First-principles data

formula, space group, case, experimental value, method, remark, result
Hf3N4, I-43d, -, -, PW91, -, cell volume per atom 15.6 Å³/atom
FeLi3Mn2O6, C2/m, -, -, DFT-r2SCAN, -, largest atomic spin magnetic moment 4.050 μB
Al2As2BP, Imm2, -, -, MS2, doubtful, hole effective mass (harmonic mean over directions) 0.302 m_e
rhombohedral double perovskite Ba2BiO6Ta, -, -, -, DFT-r2SCAN, -, cell volume per atom 15.8 Å³/atom
ordered Si0.5Ge0.5, P63mc, -3% isotropic strain within the (11-20) plane, -, GFN1-xTB (tight binding), -, lowest optical-branch frequency at the BZ center (negative for an imaginary mode) 43.58 cm⁻¹
LaFeS3, Pm-3m, -, -, SevenNet-0 (machine-learned potential), -, lowest optical-branch frequency at the BZ center (negative for an imaginary mode) -73.37 cm⁻¹
GaN3Sb2, Cm, -, -, DFT-PBEsol, -, cell volume per atom 16.3 Å³/atom
ordered W0.5Mo0.5C, Pmm2, "uniaxial strain ∥ [010]: +1.6%, transverse dimensions constant", -, DFT-PBE, -, average DOS within approximately ±0.2 eV of the Fermi level 0.192 states/eV per atom; average vF 4.792 10⁵ m/s
CHfN2Nb2, P3m1, +2.25% shear deformation between [1-100] and [0001], -, DFT-PBE, -, average DOS within approximately ±0.2 eV of the Fermi level 0.408 states/eV per atom
ferroelectric orthorhombic HfO2, -, -, HfO2 (P21/c): volume = 11.53 Å³/atom (diffraction), PET-OMAD-S (machine-learned potential), -, cell volume per atom 10.9 Å³/atom
O6Pb2TiV, P4/mmm, -, -, HSEsol, -, net spin moment 0.10 Bohr magnetons per atom
CuIn4, I4/mmm, uniaxial strain ∥ [100]: -3%, -, DFT-PBE, -, average DOS within approximately ±0.2 eV of the Fermi level 0.424 states/eV per atom; energy relative to the unstrained structure 1.518 meV per atom; uniaxial normal stress (compression negative) -0.408 GPa
MnS2, Pa-3, -, "MnS2 (hauserite, Pa-3): formation enthalpy = -223.8 kJ/mol, or -0.7732 eV/atom (298.15 K)", DFT-r2SCAN, doubtful: it includes the strain energy of another functional's geometry, formation enthalpy -0.51 eV atom⁻¹
Au2CsI3, Cmcm, -, -, DFT-PBE, -, a-axis length 11.97 angstrom; b 15.02 angstrom; unit cell dimension c 5.686 angstrom; volumetric mass density 5.898 g/cm³; ⟨dNN⟩ 3.031 angstrom
AlO4Ta, Pbcn, -1% isotropic strain within the (100) plane, -, DFT-PBE, -, electron effective mass m* 0.91 m_e
AlGa2InSb4, Cm, uniaxial strain ∥ [100]: +1.5%, -, MACE-MPA-0 (machine-learned potential), -, cell volume per atom 31.5 Å³/atom
Ag2Se, I4/mmm, -, -, PET-OMat-S (machine-learned potential), -, lowest optical-branch frequency at the BZ center (negative for an imaginary mode) 37.07 cm⁻¹
tetragonal BaTiO3, P4mm, +3% biaxial strain in the (110) plane, "unstrained BaTiO3 (tetragonal perovskite, P4mm): highest zone-centre phonon = 520 cm⁻¹ (powder, 300 K, Raman spectroscopy)", MACE-MPA-0+D3(BJ) (machine-learned potential), without LO-TO splitting, ω_max(Γ) 568 cm⁻¹
GeO8SiSn2, Pm, -, -, DFT-PBE, -, a-axis length 4.553 angstrom; b 3.039 angstrom; unit cell dimension c 9.261 angstrom; volumetric mass density 6.040 g/cm³; ⟨dNN⟩ 1.917 angstrom; cell angle beta (conventional cell) 90.52 °
K2AuPCl6, Fm-3m, -, -, rev-vdW-DF2, -, average DOS within approximately ±0.2 eV of the Fermi level 0.097 states/eV per atom
S2Se2VW, P3m1, "(0001) biaxial strain, ε∥ = +2.4%, ε⊥ = 0", -, rev-vdW-DF2, -, net spin moment 0.13 Bohr magnetons per atom
RhNiAl2, P4/mmm, -, -, PET-OMat-S (machine-learned potential), -, cell volume per atom 12.8 Å³/atom
Sr2PdWO6, Fm-3m, on the lattice of Sr2NiWO6, -, DFT-r2SCAN, -, calculated VBM–CBM gap 0.00 eV
tetragonal BiIO, -, -, -, r2SCAN+rVV10, doubtful: it includes the strain energy of another functional's geometry, formation enthalpy -1.24 eV atom⁻¹
SiWO5, I4mm, at 6 GPa, -, PBE+D3(BJ)+SOC, -, calculated VBM–CBM gap 1.66 eV
GeBi2S2Te2, I-4m2, -, -, DFT-PBE, -, cell volume per atom 28.7 Å³/atom
N2OTi2, Cmc21, uniaxial strain ∥ [100]: +1%, -, DFT (LDA), -, cell volume per atom 15.9 Å³/atom
Mg2PI, R3m, -, -, PBE+D3(BJ), -, bulk modulus B 29 GPa
WTiO4, Cmmm, -, -, DFT-HSE06, -, calculated VBM–CBM gap 0.00 eV
MgZnO2, R-3m, +4.5% uniaxial strain along [0001], "Mg0.5Zn0.5O (alloy): band gap = 4.5 eV (film, metastable solid solution)", GW (G0W0 from PBEsol), -, calculated VBM–CBM gap 3.82 eV
Cl6MoRb2, Fm-3m, -, "a = 9.99 Å (K2PtCl6 type, X-ray powder diffraction)", DFT-PBE, -, a-axis length 10.27 angstrom; volumetric mass density 2.943 g/cm³; ⟨dNN⟩ 2.672 angstrom
Al6P2As3Sb, Cm, -, -, r2SCAN+D3(BJ), doubtful: it includes the strain energy of another functional's geometry, formation enthalpy -0.56 eV atom⁻¹